Computed values

When La4PbSrO8 in No. 38 is calculated with HSE06@PBE, the theoretical band gap Eg is 4.3 eV. When the (11-20) surface of wurtzite MgO in P63mc (8.3 Å film) is calculated with DFT-PBE, the theoretical band gap Eg is 3.0 eV. In the lab, bulk MgO (Fm-3m) shows a band gap of 7.8 eV. When AlIn3P4 in No. 38 is calculated with DFT-PBE, the theoretical band gap Eg is 0.9 eV. Experimentally, AlIn3P4 (alloy, P63mc) has a band gap of 2.05 eV (nanostructure, 300 K, cathodoluminescence). When a (100) slab of ZrTi in No. 59 (10.7 Å film) is calculated with DFT-PBE, the theoretical band gap Eg is 0.0 eV. When a (110) slab of InSr2PO6 in No. 225 (10.9 Å film) is calculated with PBEsol+D3(BJ), the theoretical band gap Eg is 0.3 eV. When the (110) surface of PtAl in P4/mmm (13.7 Å film) is calculated with DFT (LDA), the theoretical band gap Eg is 0.0 eV. Experiment gives bulk PtAl (P213) a band gap of 0 eV (a metal, no gap). When a (0001) slab of β-Si3N4 (4.4 Å film) is calculated with revPBE, the theoretical band gap Eg is 1.2 eV. When bulk Si3N4 (amorphous) is measured, the band gap is 5.0 eV (298 K). We ran HSE06@PBE on Al3In2P5 in No. 44 and found that its theoretical band gap Eg is 2.3 eV. When the (10-10) surface of LiBaBi in P-62m (21.8 Å film) is calculated with DFT-PBE, the theoretical band gap Eg is 0.5 eV. We ran DFT (LDA) on a (110) slab of cubic AlP (3.9 Å film) and found that its theoretical band gap Eg is 2.2 eV. As measured, bulk AlP (F-43m) has a band gap of 2.49 eV. When Pb2SeS in No. 12 is calculated with DFT (LDA), the theoretical band gap Eg is 0.2 eV. Experimentally, PbS0.5Se0.5 (alloy, Fm-3m) has a band gap of 0.33 eV (300 K). When an atomically thin sheet of SnSSe in No. 186 (2 layers) is calculated with PBE+D3(BJ), the theoretical band gap Eg is 0.8 eV. As measured, SnSSe (alloy, P-3m1) has a band gap of 1.59 eV (nanostructure, diffuse reflectance). We ran GW (G0W0 from PBE) on SnTiPbBaO6 in No. 216 and found that its theoretical band gap Eg is 3.8 eV. We ran DFT-PBEsol on a (11-20) slab of GaScN2 in No. 156 (5.0 Å film) and found that its theoretical band gap Eg is 1.6 eV. We ran PBE+SOC on the (110) surface of NaPb in P4/mmm (7.1 Å film) and found that its theoretical band gap Eg is 0.0 eV. When a (110)-oriented film of SiO2 (about 12 Å thick, with Se for the outermost O) is calculated with DFT (LDA), the theoretical band gap Eg is 0.0 eV.